BaAgAl2 (R-3m) by r2SCAN+SOC → density of states within about 0.2 eV of the Fermi energy 0.739 states/eV per atom, mean magnitude of the group velocity on the Fermi surface 4.351 10⁵ m/s
Ru2IrO6 (P-3m1) by r2SCAN → density of states within about 0.2 eV of the Fermi energy 0.345 states/eV per atom, Hill shear modulus 81.18 GPa, Hill-averaged Young's modulus 224.3 GPa, second-order elastic constant C11 428.4 GPa, second-order elastic constant C12 277.1 GPa, second-order elastic constant C13 239.3 GPa
Mo2Al3 (I4/mmm), -2.4% (001) biaxial strain by HISS → density of states within about 0.2 eV of the Fermi energy 0.293 states/eV per atom, direction-averaged in-plane stress σ_ip (positive for tension) -8.672 GPa
Pt3Ni5 (R-3m), at 2.5 GPa by PBEsol → density of states within about 0.2 eV of the Fermi energy 1.522 states/eV per atom, spin polarization P close to the Fermi level -72.28 %, max. atomic spin moment m_s 0.755 Bohr magnetons
Rh4LiGaGe2 (P4/mmm) by LDA → density of states within about 0.2 eV of the Fermi energy 0.432 states/eV per atom
ZrCu4Cd (F-43m) by r2SCAN-L → density of states within about 0.2 eV of the Fermi energy 0.250 states/eV per atom
ScMn2 (Fd-3m), on the lattice of ScOs2 by PBEsol+SOC → density of states within about 0.2 eV of the Fermi energy 1.594 states/eV per atom, max. atomic spin moment m_s 0.667 Bohr magnetons, maximum absolute local orbital moment 0.016 Bohr magnetons
Ti2Cu4Ni2B (I4/mmm), lattice parameters set to Ti2Rh4Ni2B values by PBEsol → density of states within about 0.2 eV of the Fermi energy 1.239 states/eV per atom, spin polarization P close to the Fermi level 15.32 %, max. atomic spin moment m_s 0.556 Bohr magnetons
MnFe2Si (Fm-3m) by BEEF-vdW (remark: doubtful: the average over energy may be far from the value at the Fermi level itself, and can even change the other way) → density of states within about 0.2 eV of the Fermi energy 1.032 states/eV per atom
WRhNi2 (I4/mmm) by PBEsol → density of states within about 0.2 eV of the Fermi energy 0.705 states/eV per atom, mean magnitude of the group velocity on the Fermi surface 3.266 10⁵ m/s, Hill shear modulus 117.7 GPa, Hill-averaged Young's modulus 310.5 GPa, second-order elastic constant C11 403.5 GPa, second-order elastic constant C12 257.1 GPa
WRuCu (I4mm), on the lattice of NbRuCu by HSE06 → density of states within about 0.2 eV of the Fermi energy 0.259 states/eV per atom, spin polarization P close to the Fermi level 15.58 %, max. atomic spin moment m_s 0.544 Bohr magnetons
Nb5Ni2 (I4/mmm) by LDA → density of states within about 0.2 eV of the Fermi energy 1.043 states/eV per atom
IrCoAl2 (P4/mmm) by WC → density of states within about 0.2 eV of the Fermi energy 0.320 states/eV per atom, mean magnitude of the group velocity on the Fermi surface 3.899 10⁵ m/s, spin polarization P close to the Fermi level 14.77 %, max. atomic spin moment m_s 0.258 Bohr magnetons
CuCdGe2As4 (I-4), +2.4% biaxial strain in the (001) plane by WC (remark: doubtful: the average over energy may be far from the value at the Fermi level itself, and can even change the other way) → density of states within about 0.2 eV of the Fermi energy 0.475 states/eV per atom
NbV2Si (Ama2), -0.5% (100) biaxial strain by LDA → density of states within about 0.2 eV of the Fermi energy 1.301 states/eV per atom
NpAl3 (Pm-3m), uniaxial ε_[110] = +4.5%, ε_⊥ = 0 by LDA (VWN) (remark: not the ground state) → density of states within about 0.2 eV of the Fermi energy 2.102 states/eV per atom, mean magnitude of the group velocity on the Fermi surface 1.137 10⁵ m/s, spin polarization P close to the Fermi level 73.98 %, max. atomic spin moment m_s 3.391 Bohr magnetons [measured: unstrained NpAl3 (Pm-3m): ordered moment 1.3 μB (polycrystal, for Np, neutron diffraction and 237Np Mössbauer spectroscopy)]
B2Al2NP3 (P3m1) by AM05 → density of states within about 0.2 eV of the Fermi energy 0.084 states/eV per atom
Sc2FeIr2CoAl2 (P-4m2) by r2SCAN → density of states within about 0.2 eV of the Fermi energy 0.616 states/eV per atom, spin polarization P close to the Fermi level -22.70 %, max. atomic spin moment m_s 2.390 Bohr magnetons
TiMo2TaSi4 (Pmm2) by PBEsol (remark: doubtful) → density of states within about 0.2 eV of the Fermi energy 0.436 states/eV per atom
YAu3B2 (P6/mmm) by HSE06 → density of states within about 0.2 eV of the Fermi energy 0.406 states/eV per atom
Ba2CoCuN (P4/mmm) by MS0 → density of states within about 0.2 eV of the Fermi energy 0.442 states/eV per atom
AuAsSe (P2_1/m), under 1.5 GPa pressure by WC (remark: doubtful) → density of states within about 0.2 eV of the Fermi energy 0.428 states/eV per atom
WMoPAs3 (Cm) by TASK → density of states within about 0.2 eV of the Fermi energy 0.258 states/eV per atom
ordered InP0.2Sb0.8 (Cmmm), under 3 GPa pressure by HSE06 → density of states within about 0.2 eV of the Fermi energy 0.369 states/eV per atom